| Compound | Space group | Case | measured | Theory | Remark | Result |
|---|---|---|---|---|---|---|
| B4P3Sb | Amm2, orthorhombic | uniaxially strained by +0.75% along [100] | - | DFT-HSE06 | - | computed VBM–CBM gap 1.15 eV |
| ZnHg2CdTeS3 | Amm2, orthorhombic | - | - | DFT-r2SCAN | - | average distance d_avg from S to the 4 nearest atoms 2.541 angstrom |
| Ni2BaAs2 | C2/m, monoclinic | - | - | DFT-PBEsol | - | formation energy -0.70 eV per atom |
| ZnCuIr2 | P4mm, tetragonal | uniaxially strained by +0.75% along [100] | - | DFT-r2SCAN | without LO-TO splitting | highest optical phonon frequency at Γ 224 cm^-1 |
| Ru3Pt2Ni | P4/mmm | +0.75% biaxial strain in the (100) plane | - | mBEEF | - | volume per atom 13.3 A^3/atom |
| scandium orthoniobate | C2/m, monoclinic | - | ScNbO4 (P2/c): optical gap = 4.8 eV (from a fit with excitons, not a Tauc plot, at room temperature, by diffuse reflectance, on a powder) | DFT (LDA) | - | computed VBM–CBM gap 3.27 eV |
| Zn2Cu4Y | I4/mmm, tetragonal | - | - | AM05 | - | computed VBM–CBM gap 0.00 eV |
| Ge2SnS2Se | P3m1, trigonal | - | - | PET-OMat-S (machine-learned potential) | - | arithmetic mean of the Voigt and Reuss shear moduli 19.26 GPa; VRH-averaged elastic modulus E 48.71 GPa; elastic tensor component C11 76.78 GPa; elastic tensor component C12 21.89 GPa; elastic tensor component C13 26.80 GPa; elastic tensor component C33 32.77 GPa |
| Ba5SSe4 | Immm, orthorhombic | uniaxially strained by +2.4% along [010] | - | DFT-HSE06 | - | computed lowest direct bandgap 3.021 eV |
| CsK2Au3Bi2 | R-3m | - | - | LAK | - | computed lowest direct bandgap 1.170 eV |
| Al3RuMn2 | P4/mmm, tetragonal | - | - | DFT-PBEsol | - | volume per atom 12.8 A^3/atom |
| Pd | Fm-3m | -0.75% biaxial strain in the (111) plane | unstrained Pd (Fm-3m): resistivity = 10.8 μΩ cm (bulk value) | DFT-PBEsol | - | 300 K lattice-scattering resistivity in the basal plane 7.537 micro-ohm cm; c-axis electron-phonon resistivity at 300 K 8.031 micro-ohm cm; electron-phonon coupling constant λ 0.327; electronic mean free path ℓ at 300 K 7.873 nm |
| Zn2Ni2NbTi | P-3m1, trigonal | - | - | DFT-PBEsol | - | DOS near EF (about ±0.2 eV) 0.430 states/eV per atom |
| InGeSbS | P3m1, trigonal | - | - | r2SCAN+D3(BJ) | - | computed VBM–CBM gap 0.64 eV |
| La4TeSe3Cl4 | Fmm2 | - | - | SevenNet-0+D3(BJ) (machine-learned potential) | - | volume per atom 30.9 A^3/atom |
| ZnAgCd | P-6m2, hexagonal | - | - | DFT-PBEsol | - | volume per atom 17.0 A^3/atom |
| Mo2LaCsO8 | P-3m1, trigonal | - | - | BEEF-vdW | - | electron band mass 1.70 m₀ |
| orthorhombic yttrium indate | - | sheared by +1.5% between the [001] and [010] axes | - | MACE-MPA-0 (machine-learned potential) | - | strain energy per atom 0.440 meV/atom; shear stress 0.703 GPa |
| Nb2Au4TlKS8 | Pm, monoclinic | - | - | PET-MAD-S 1.6 (machine-learned potential) | without LO-TO splitting | highest optical phonon frequency at Γ 420 cm^-1 |
| Pt2Rb3CsH4 | Amm2, orthorhombic | - | - | BEEF-vdW | - | formation energy -0.30 eV per atom |
| cubic BAs | F-43m | - | highest zone-centre phonon = 698 cm⁻¹ (zinc blende, single crystal, 294 K, Raman spectroscopy) | DFT-PBEsol | without LO-TO splitting | highest optical phonon frequency at Γ 693 cm^-1 |
| NbTl2RbSe4 | I-42m, tetragonal | at p = 2 GPa | - | DFT-HSE06 | - | computed lowest direct bandgap 2.555 eV |
| InNi3 | P6_3/mmc, hexagonal | +4.5% equibiaxial strain in (11-20) | - | vdW-DF | - | DOS near EF (about ±0.2 eV) 1.468 states/eV per atom; highest spin moment of any atom 0.003 Bohr magnetons |
| Ni2TiSi | P6_3/mmc, hexagonal | - | - | DFT-r2SCAN | - | 300 K lattice-scattering resistivity in the basal plane 30.60 micro-ohm cm; c-axis electron-phonon resistivity at 300 K 82.13 micro-ohm cm; electron-phonon coupling constant λ 0.407; electronic mean free path ℓ at 300 K 6.520 nm |